cubic MgZn3O4 (P-43m), ε_[001] = -1.5%, uniaxial by WC → V/N 11.9 Å³/atom
trigonal LiScTe2 (P-3m1) by MACE-MPA-0 (machine-learned potential) → V/N 26.0 Å³/atom
orthorhombic NbZrTa2Si2 (Fmm2) by PET-MAD-S 1.6 (machine-learned potential) → V/N 16.8 Å³/atom
Ca6SnS8 (Fm-3m) by SCAN → V/N 24.1 Å³/atom
tetragonal MgMoCu2 (P4/mmm) by DFT (LDA) → V/N 13.4 Å³/atom
monoclinic Ca5B3O9F (Cm), P = 6 GPa by DFT-r2SCAN → V/N 11.9 Å³/atom [measured: Ca5B3O9F (Cm) at ambient pressure: volume = 12.59 Å³/atom (diffraction)]
chalcopyrite cadmium tin arsenide by BEEF-vdW → V/N 30.2 Å³/atom
hexagonal CoSn (P63/mmc) by DFT-PBEsol → V/N 16.4 Å³/atom